Sn₂GeSi [P3m1]
functional: DFT (PBEsol)
formation enthalpy: 0.12 eV/atom

Sb4Se3Te3 [Pmn21]
functional: PBE+D3(BJ)
formation enthalpy: -0.16 eV/atom

MoCoNiCu [I-4m2]
functional: DFT (PBE)
formation enthalpy: 0.11 eV/atom

Ge2SiN4 [P21/m]
functional: PBE+D3(BJ)
remark: doubtful: it includes the strain energy of another functional's geometry
formation enthalpy: -0.48 eV/atom

BiSnSbTe₄ [R3m]
functional: DFT-LDA
formation enthalpy: -0.20 eV/atom

PtNi₄Ti₄GeSi₂ [Pm]
functional: DFT (PBEsol)
remark: doubtful: it includes the strain energy of another functional's geometry
formation enthalpy: -0.74 eV/atom

BNbS4 [I41/amd]
functional: DFT-LDA
remark: doubtful: it includes the strain energy of another functional's geometry
formation enthalpy: -0.76 eV/atom

In₆Se₅S [Cm]
functional: r²SCAN+rVV10
formation enthalpy: -0.67 eV/atom

MoTaSe₄ [Cm], atomically thin sheet, 1 monolayer
functional: PET-OMat-S (machine-learned potential)
remark: doubtful: it includes the strain energy of another functional's geometry
formation enthalpy: -0.74 eV/atom

Al₆WNb [P4/mmm]
functional: LAK
formation enthalpy: -0.32 eV/atom

BaSi [Cmcm]
functional: rSCAN
remark: doubtful: it includes the strain energy of another functional's geometry
formation enthalpy: -0.48 eV/atom
measured: formation enthalpy = -100 kJ/mol (give or take 0.03, by Knudsen effusion)

W₂Ta [Fmmm]
functional: DFT (PBE)
remark: doubtful: it includes the strain energy of another functional's geometry
formation enthalpy: -0.06 eV/atom

PbSnZr₂Sr₄O₁₂ [P4/m]
functional: DFT (PBE)
formation enthalpy: -2.62 eV/atom

WFe₃ [Fm-3m]
functional: DFT (PBEsol)
formation enthalpy: 0.03 eV/atom

Mo3WP4Br4, sheet
functional: DFT (PBE)
formation enthalpy: -0.14 eV/atom

Al₂Ga₃As₄Sb [R3m]
functional: DFT (PBEsol)
formation enthalpy: -0.29 eV/atom

MnCdTe₂ [P-3m1]
functional: DFT-LDA
formation enthalpy: 0.04 eV/atom

VIr3 [Pm-3m]
functional: rev-vdW-DF2
remark: doubtful: it includes the strain energy of another functional's geometry
formation enthalpy: -0.48 eV/atom

Sn₄Ni₃ [C2/m]
functional: DFT-LDA
remark: doubtful: it includes the strain energy of another functional's geometry
formation enthalpy: -0.29 eV/atom
measured: formation enthalpy = -168 kJ/mol (298 K)

Hf4S4TeSe3, sheet
functional: SevenNet-l3i5 (machine-learned potential)
formation enthalpy: -1.41 eV/atom

WMoC [I-4m2]
functional: PET-MAD-S 1.6 (machine-learned potential)
formation enthalpy: -0.02 eV/atom

RuIr2NiSi8 [Cmmm]
functional: vdW-DF-cx
remark: doubtful: it includes the strain energy of another functional's geometry
formation enthalpy: -0.41 eV/atom

ZrHfCo₄Si₄ [Cmmm]
functional: MS2
remark: doubtful: it includes the strain energy of another functional's geometry
formation enthalpy: -0.70 eV/atom

Sn₂GaAg₉ [P-3m1]
functional: DFT (PBEsol)
formation enthalpy: -0.02 eV/atom